Simulation summary

1. CsH2PO4 in P21/m: vdW-DF2 elastic constant C33 37.8 GPa, elastic constant C44 9.5 GPa, elastic constant C66 9.1 GPa
2. CuHg(SeO$_{3}$)$_{2}$ in P2$_{1}$/c, No. 14: r2SCAN+D3 calculated band gap 1.7 eV
3. Heusler Co$_{2}$TiSn: HSE06 hybrid DFT net magnetic moment 0.5 μB/atom; vs observed: saturation moment per atom 0.49 μB
4. RbCuZrS3 in Cmcm: BLYP lattice constant a 3.865 Å, lattice constant b 15.249 Å, lattice constant c 10.051 Å; vs observed: a = 3.76 Å (single crystal, 293 K, single-crystal X-ray diffraction, on the paper's own axes)
5. fcc Ir in Fm-3m: MS2 elastic constant C33 669 GPa, elastic constant C44 294 GPa, elastic constant C66 294 GPa; vs observed: C44 270 GPa (0 K)
6. YTe3 in Cmcm: rVV10 volume 31 Å³/atom
7. lutetium (Lu) in P6$_{3}$/mmc, No. 194: DFT-LDA isotropic shear modulus 37.8 GPa, isotropic Young's modulus 92.5 GPa, isotropic Poisson's ratio 0.222, elastic constant C11 106 GPa, elastic constant C12 29.9 GPa, elastic constant C13 29.0 GPa; vs observed: shear modulus 27.2 GPa (single crystal, Hill average of measured single-crystal constants), Young's modulus 69 GPa, Poisson's ratio 0.261 (298 K), C11 86.23 GPa (hcp, single crystal, 300 K), C12 32 GPa (single crystal, ultrasonic), C13 28 GPa (hcp, single crystal, 300 K)
8. barium pentatitanate (BaTi$_{5}$O$_{11}$) in P2$_{1}$/c, No. 14: RPBE electronic permittivity 5.66
9. Cu$_{2}$MnAl Heusler alloy in Fm$\bar{3}$m, No. 225: LAK formation energy -0.2 eV/atom
10. Th3P4-type La$_{3}$S$_{4}$: r2SCANh net magnetic moment 0.0 μB/atom
11. cubic iron(II,III) oxide: optB88-vdW spin moment of Fe 3.38 μB; vs observed: ordered moment 3.82 μB (for Fe, A site, polarized neutron diffraction)
12. α-KNO3 in Pnma: DFT (PBEsol) lattice constant a 6.366 Å, lattice constant b 5.405 Å, lattice constant c 9.156 Å; vs observed: a = 6.431, b = 5.414, c = 9.166 Å (298 K, diffraction, on the paper's own axes)
13. rock salt strontium oxide in Fm$\bar{3}$m, No. 225: PBE0 bulk modulus 93 GPa; vs observed: bulk modulus 91 GPa (NaCl type, mean cation polyhedral modulus, equals crystal's by symmetry)
14. hcp Ru in P63/mmc: r2SCAN meta-GGA lattice constant c 4.260 Å; vs observed: a = 2.706, c = 4.282 Å (hcp, 293 K)
15. tetraindium tritelluride (In$_{4}$Te$_{3}$) in Pnnm, No. 58: HSE06 hybrid DFT lattice constant a 12.942 Å, lattice constant b 16.166 Å, lattice constant c 4.447 Å; vs observed: a = 12.749 Å (single crystal, single-crystal X-ray diffraction, on the paper's own axes)
16. A15 V$_{3}$Ir in Pm$\bar{3}$n, No. 223: OFR2 lattice constant a 4.739 Å; vs observed: a = 4.79 Å (A15)
17. matlockite-type strontium fluorochloride in P4/nmm, No. 129: HSE06+D3 volume 19 Å³/atom; vs observed: volume 19.74 Å³/atom (diffraction)
18. CaMn$_{2}$O$_{4}$ (calcium manganese oxide) in Pbcm, No. 57: revTPSS (remark: in its own antiferromagnetic order) net magnetic moment 0.0 μB/atom
19. CsYZnSe$_{3}$ (cesium yttrium zinc selenide) in Cmcm, No. 63: vdW-DF2 calculated band gap 1.9 eV; vs observed: band gap 2.41 eV ((010) face, optical)
20. silver tungstate (Ag$_{2}$WO$_{4}$) in Pnn2, No. 34: HSEsol highest phonon at Γ with LO-TO splitting 947 cm⁻¹
21. C15 GdPt$_{2}$: r2SCAN meta-GGA formation energy -1.1 eV/atom; vs observed: formation enthalpy -299.9 kJ/mol (powder, direct synthesis calorimetry)
22. orthorhombic copper monotelluride: r2SCANh Debye temperature 163 K
23. tetragonal BiOCl in P4/nmm: DFT (PBEsol) volume 18 Å³/atom; vs observed: volume 18.52 Å³/atom (diffraction)
24. M-type hexaferrite BaFe$_{12}$O$_{19}$, using the r2SCAN+U-optimized structure: PBEsol with its own U and V spin moment of Fe 3.90 μB; vs observed: ordered moment 4.27 μB (single crystal, for Fe, 4 K, single-crystal neutron diffraction)